DFT results

intermetallic Ba4Mg3Au (No. 123) by r2SCAN → volume-specific absorption cross-section σ_abs/V of a small sphere in H₂O (400–700 nm) 30 μm²/μm³, volume-specific absorption cross-section σ_abs/V of a small sphere in H₂O (700–1350 nm) 12 μm²/μm³
thallium copper plutonium selenide Tl2Cu2PuSe4 (No. 12) by r2SCAN+rVV10 → E_form -0.81 eV per atom
ordered Hf0.5Ti0.5Al3 (No. 123) by r2SCAN → per-atom electron population of the occupied Hf(5d) states 3.6, occupied Hf 5d band centre relative to E_F -2.97 eV, per-atom electron population of the occupied Ti(3d) states 3.2, occupied Ti 3d band centre relative to E_F -2.12 eV, per-atom electron population of the occupied Al(3p) states 2.2, occupied Al 3p band centre relative to E_F -4.28 eV
calcium palladium phosphide Ca2Pd3P (No. 166) by r2SCAN → shear modulus G 33.4 GPa, Young's modulus 90.2 GPa, Poisson's ratio 0.35, density 6.64 g/cc, bulk modulus of elasticity 102 GPa, Ranganathan–Ostoja-Starzewski anisotropy index 1.0
MnCo (Pmm2) by r2SCAN → mean Mn Bader volume 11.9 Å³, mean Co Bader volume 12.9 Å³
BiMnO2Cl (No. 11) by r2SCAN+U+rVV10 → in-plane conduction-band effective mass 0.67 mₑ, m*_DOS (electrons) 0.90 mₑ, effective density of states in the conduction band at 300 K 2.1e+19 per cm³, CB1–CB2 separation within the CBM spin channel 0.32 eV, hole mass 8.5 mₑ, in-plane hole effective mass m*_h,∥ 5.9 mₑ
rubidium silver gold bromide Rb2AgAuBr6 (No. 139) by r2SCAN+rVV10 → calculated direct band gap 0.42 eV, calculated band gap with SOC 0.31 eV
Ac3NpP2N8 (No. 164) by r2SCAN → m*_DOS (electrons) 7.5 mₑ, effective density of states in the conduction band at 300 K 5.2e+20 per cm³, CB1–CB2 separation within the CBM spin channel 0.11 eV, hole mass 0.81 mₑ, density-of-states mass m_d* for holes 1.3 mₑ, valence band effective density of states N_v at 300 K 3.8e+19 per cm³
intermetallic CoPd2Sn6 (No. 14) by r2SCAN → g(E_F) 0.44 per eV per atom
Ba5Ir2O10 (C2221) by r2SCAN → density 7.37 g/cc
beryllium aluminate (No. 62) by GW (G0W0@r2SCAN) → calculated electronic band gap 9.98 eV [experiment: band gap 9.0 eV (single crystal, 300 K, estimate from VUV reflection and luminescence excitation spectra)]
Sc2Te2S2O13 (No. 2) by r2SCAN → energy separation ΔE to the next valence band 0.03 eV
Ta3Ru4Ge (Pmmm) by r2SCAN → mean Bader charge on tantalum atoms 1.28 e, mean Bader charge on ruthenium atoms -0.96 e, mean Bader charge on germanium atoms 0.00 e
cesium zinc hydride Cs4ZnH6 (No. 8) by r2SCAN+rVV10 → E_form -0.28 eV per atom
barium indium tantalum sulfide Ba2InTaS6 (No. 14) by r2SCAN+rVV10 → shortest Ta–S distance 2.44 Å, shortest In–S distance 2.60 Å, shortest Ba–S distance 3.11 Å
scandium iridium oxide Sc3IrO (No. 63) by r2SCAN → volume per atom 16.1 Å^3/atom